Calculated properties

- CsCl-type ThTe, (321) surface plane: r²SCAN+rVV10 surface energy 1.2 J/m²
- Sr2Cu2ZnO2S2 [I4/mmm]: HSE06 calculated band gap 2.3 eV; vs expt.: band gap = 2.5 eV
- wurtzite-stannite Ag₂HgSnSe₄, carriers: electrons: HSE06 electron mass in HSE06, in the lightest direction 0.07 mₑ, electron mass in HSE06, in the heaviest direction 0.08 mₑ, assured density-of-states mass of the electrons in HSE06 0.07 mₑ, complexity factor of the electrons in HSE06 0.8, assured complexity factor of the electrons in HSE06 0.8, least vertical distance from the electrons' band to the next, near its edge, in HSE06 1.16 eV
- Er2HgS4 [Fd-3m]: r²SCAN+rVV10 formation energy -1.8 eV per atom
- trigonal MgZn₂P₂ [P3̄m1]: r2SCAN shear modulus 44 GPa, Young's modulus 111 GPa
- rhombohedral ScIn₃S₆ [R3]: the study of doping limits (r²SCAN, against HSE06's band edges) n-type doping limit below the conduction-band bottom -0.17 eV, p-type doping limit above the valence-band top 0.80 eV, lower doping limit -0.17 eV
- triclinic K₃SnO₃(NH₂) [P1̄]: r2SCAN formation energy -1.2 eV per atom
- tetragonal MgTaRh₂ [P4/mmm], (102) surface plane: r2SCAN work function 4.5 eV
- CuTaS3 [Pnma]: r²SCAN+rVV10 shear modulus 29 GPa, Young's modulus 74 GPa
- Zr3PtC [Pnma], (120) surface: r²SCAN+rVV10 work function 3.4 eV
- SrAg2 [Imma]: r²SCAN+rVV10 formation energy -0.3 eV per atom
- Ba2Bi2O5 [P21/c]: HSE06 calculated band gap 2.9 eV